Computed values

ZrMoN2 (R-3m) was studied in GGA-PBEsol, where its mean atomic volume equals 11 Å3/atom.

In₃AlSc₂N₆ (P1, triclinic) (at p = 7.5 GPa) was studied in GGA-PBE, where its mean atomic volume equals 14 Å3/atom.

Within GGA-PBEsol, ordered Sr₀.₅Ca₀.₅S (P4/mmm, tetragonal) is found to have a mean atomic volume of 25 Å3/atom.

Within GGA-PBE, LiCdB2 (P-6m2) (at 6 GPa) is found to have a mean atomic volume of 12 Å3/atom.

AlBaSiH (P3m1, trigonal) ((0001)-plane biaxial strain: -1.6%) was studied in GGA-PBEsol, where its mean atomic volume equals 20 Å3/atom.

Within GGA-PBE, cubic diamond (C) is found to have a mean atomic volume of 6 Å3/atom. In the lab, it shows a volume of 5.67 Å³/atom (293 K, diffraction).

Within SevenNet-l3i5 (machine-learned potential), In₃ScFe₂S₈ (R-3m, rhombohedral) ((0001)-plane biaxial strain: -0.75%) is found to have a mean atomic volume of 21 Å3/atom.

Within GGA-PBEsol, FeMgO₂ (R-3m, rhombohedral) ((0001)-plane biaxial strain: +1.6%) is found to have a mean atomic volume of 10 Å3/atom.

Within PET-OMAD-S (machine-learned potential), CoWSi (Amm2, orthorhombic) (+0.8% [010] uniaxial strain) is found to have a mean atomic volume of 12 Å3/atom.

Within optB88-vdW, hcp Hf (P6₃/mmc, hexagonal) is found to have a mean atomic volume of 22 Å3/atom. In experiments on Hf (P63/mmc), the volume is 22.38 Å³/atom (diffraction).

TaTiSiGe (Pmmm, orthorhombic) ((001)-plane biaxial strain: +1.5%) was studied in GGA-PBEsol, where its mean atomic volume equals 16 Å3/atom.

spinel Ga₂MnO₄ was studied in SevenNet-l3i5 (machine-learned potential), where its mean atomic volume equals 11 Å3/atom.

Within PET-OMat-S (machine-learned potential), Sn₂CuAg₅ (Pm, monoclinic) (-3.6% [001] uniaxial strain) is found to have a mean atomic volume of 19 Å3/atom.

Within PET-MAD-S 1.6+D3(BJ) (machine-learned potential), AlB₇N₈ (Pmm2, orthorhombic) is found to have a mean atomic volume of 10 Å3/atom.

Within PET-OMat-S (machine-learned potential), ordered InSe₀.₅S₀.₅ (Pmn2₁, orthorhombic) (at p = 2 GPa) is found to have a mean atomic volume of 25 Å3/atom.

Within GGA-PBEsol, Ta₂NbTi₂C₅ (R3m, rhombohedral) (-2% [0001] uniaxial strain) is found to have a mean atomic volume of 10 Å3/atom.

Within MACE-MPA-0 (machine-learned potential), Ni₆CoPt (P4/mmm, tetragonal) is found to have a mean atomic volume of 12 Å3/atom.

TiLa₂MgO₆ (P2₁/c, monoclinic) was studied in GGA-PBE, where its mean atomic volume equals 12 Å3/atom. When it is measured, the volume is 12.10 Å³/atom (diffraction).

Within GGA-PBE, VTi₃B₄ (Pm, monoclinic) ((001)-plane biaxial strain: +3%) is found to have a mean atomic volume of 11 Å3/atom.

MnTiSr₂O₆ (P4/mmm, tetragonal) (+1% [100] uniaxial strain) was studied in DFT-LDA (remark: not the ground state), where its mean atomic volume equals 11 Å3/atom.

MnBr₂ (C2/m, monoclinic) was studied in rev-vdW-DF2, where its mean atomic volume equals 26 Å3/atom.

Within PET-OMat-S (machine-learned potential), In7AlP2As6 (Pm) is found to have a mean atomic volume of 28 Å3/atom.

Within GGA-PBE, GeWO₅ (I4mm, tetragonal) (at p = 20 GPa) is found to have a mean atomic volume of 14 Å3/atom.

Al₂RuLa₃O₉ (P4/mmm, tetragonal) was studied in MACE-MPA-0 (machine-learned potential), where its mean atomic volume equals 12 Å3/atom.